Calculated properties

DFT (r2SCAN) predicts that LiSr2F4 [P-3m1] has an atomic volume of 18 A^3/atom.
r2SCAN+rVV10 predicts that MgGe2N2 [P-3m1, #164] has an atomic volume of 13 A^3/atom.
In the lab, Ag2PSe3 (P212121) shows a volume of 22.54 Å³/atom (diffraction). r2SCAN+D4 gives silver hexaselenohypodiphosphate (Ag2PSe3) [P-1, #2] an atomic volume of 23 A^3/atom.
DFT-PBE gives La3Ni2N3 [I4/mmm] an atomic volume of 17 A^3/atom.
DFT (r2SCAN) predicts that the rhenium manganese boride ReMnB [Fmmm, #69] has an atomic volume of 11 A^3/atom.
DFT (r2SCAN) gives the calcium thorium titanium nitride CaTh2Ti2N6 [I4/mmm, #139] an atomic volume of 14 A^3/atom.
Experimentally, LiCoF4 (P21/c) has a volume of 10.65 Å³/atom (diffraction). DFT (r2SCAN) predicts that the lithium cobalt fluoride LiCoF4 [P21/c, #14] has an atomic volume of 11 A^3/atom.
DFT (r2SCAN) gives the Ta-Fe-Ru compound TaFe2Ru [F-43m, #216] an atomic volume of 14 A^3/atom.
When CsMnO4 (Pnma) is measured, the volume is 19.32 Å³/atom (diffraction). DFT (r2SCAN) gives cesium permanganate (CsMnO4) [R3m, #160] (no spin) an atomic volume of 21 A^3/atom.
DFT (r2SCAN) predicts that Zr2BeSiSb2 [P-4m2, #115] has an atomic volume of 20 A^3/atom.
DFT (r2SCAN) gives the sodium ruthenium tungsten oxide NaRuWO6 [F-43m, #216] an atomic volume of 12 A^3/atom.
r2SCAN+rVV10 gives VCl4 [P2/c] an atomic volume of 24 A^3/atom.
r2SCAN+U gives Co2(PO4)(P2O7) [Amm2, #38] an atomic volume of 12 A^3/atom.
r2SCAN+rVV10 gives the thallium gallium telluride Tl3GaTe4 [I-42m, #121] an atomic volume of 32 A^3/atom.
DFT (r2SCAN) predicts that the thallium bismuth oxide Tl8Bi2O7 [P2, #3] has an atomic volume of 23 A^3/atom.
In the lab, FeS (P-62c) shows a volume of 15.10 Å³/atom (diffraction). hybrid DFT (HSE06) predicts that FeS [P4/nmm] has an atomic volume of 22 A^3/atom.
DFT (r2SCAN) predicts that ScTaRe2 [Fm-3m] has an atomic volume of 16 A^3/atom.
r2SCAN+D4 gives (N3S4)(Br3) [P21/m, #11] an atomic volume of 25 A^3/atom.
DFT (r2SCAN) gives NiBe7B2 [I4/mmm] (no spin) an atomic volume of 8 A^3/atom.
DFT (r2SCAN) gives RbAl(SeO4)2 [C2/m, #12] an atomic volume of 16 A^3/atom.
DFT (r2SCAN) gives the potassium silver scandium selenide KAgSc2Se4 [Imma, #74] an atomic volume of 24 A^3/atom.
r2SCAN+rVV10 predicts that the rubidium copper bromide Rb3Cu4Br12 [Im-3m, #229] has an atomic volume of 27 A^3/atom.
DFT (r2SCAN) gives the La-Pt-Ga compound LaPtGa [Pnma, #62] (no spin) an atomic volume of 22 A^3/atom.
DFT (r2SCAN) predicts that YCu3S3 [R-3] has an atomic volume of 17 A^3/atom.